formula, space group, case, theory, remark, result, measured
cubic SnCoMnZr, No. 216, -, PBEsol+DMFT, "doubtful: the cells may be in different spin or electronic states, so their differences needn't come from the stated change", calculated band gap 0.00 eV, -
tetragonal PdNiB, No. 127, superlattice with a 1 + 1 repeat, HSE06, -, density of electronic states g(E) within roughly 0.4 eV on either side of the Fermi level 0.342 states/eV per atom, -
Sr2Li2BiSbTe6, P-1, 2 + 2 superlattice, PBEsol, -, mean atomic volume 31.3 Å^3/atom, -
monoclinic RhMnAu2S4, No. 13, superlattice with a 2 + 2 repeat, PBEsol, -, net magnetization 0.26 μB per atom, -
orthorhombic GaAlAg2Pd4, No. 47, superlattice with a 2 + 2 repeat, HSE06, -, density of electronic states g(E) within roughly 0.4 eV on either side of the Fermi level 0.253 states/eV per atom, -
orthorhombic Ti3S, No. 63, -, r2SCAN, -, heat of formation -0.94 eV atom⁻¹, -
Ti2PSe2, -, "sheet, two layers, parallel, Se over P", r²SCAN+D3(BJ), -, unit cell dimension a 3.503 Å; average nearest-neighbor distance ⟨dNN⟩ 2.502 Å; separation of the outermost nuclei along the surface normal 14.87 Å; interlayer separation d (center to center) 8.926 Å, -
Mg3ZnSe4, P-43m, -, mBJ, -, calculated band gap 3.55 eV, -
tetragonal Sr4CaCdN2Bi2, No. 123, superlattice with a 1 + 1 repeat, TASK, -, directionally averaged hole effective mass (harmonic mean) 0.226 m_0, -
orthorhombic Rh5Ru5Cr2, No. 51, superlattice with a 2 + 2 repeat, TASK, -, density of electronic states g(E) within roughly 0.4 eV on either side of the Fermi level 1.056 states/eV per atom, -
tetragonal YLaN2, No. 129, superlattice with a 4 + 4 repeat, optB88-vdW, -, density of electronic states g(E) within roughly 0.4 eV on either side of the Fermi level 0.098 states/eV per atom, -
NiAs-type AlAs, -, -, sX-LDA, -, density of electronic states g(E) within roughly 0.4 eV on either side of the Fermi level 0.186 states/eV per atom, -
triclinic AlInCu2S2Se2, No. 1, -, r2SCAN, -, electron band mass 0.15 m_0, -
TaTiNbMo3, P2/m, 1 + 1 superlattice, PET-MAD-S 1.6 (machine-learned potential), -, heat of formation -0.10 eV atom⁻¹, -
D022 Al3Nb, No. 139, -, r2SCAN, -, ρ_calc 4.593 g cm⁻³; average nearest-neighbor distance ⟨dNN⟩ 2.708 Å; unit cell dimension a 3.830 Å; c-axis lattice parameter 8.569 Å; mean interatomic distance between niobium and its 12 nearest neighbouring atoms 2.818 Å, "a = 3.845, c = 8.601 Å (diffraction); Al3Nb (DO22, I4/mmm): density = 4.5 g/cm³ (approximate)"
tetragonal CoLaGe2Si, No. 107, -, MS-PBEl, -, density of electronic states g(E) within roughly 0.4 eV on either side of the Fermi level 0.365 states/eV per atom, -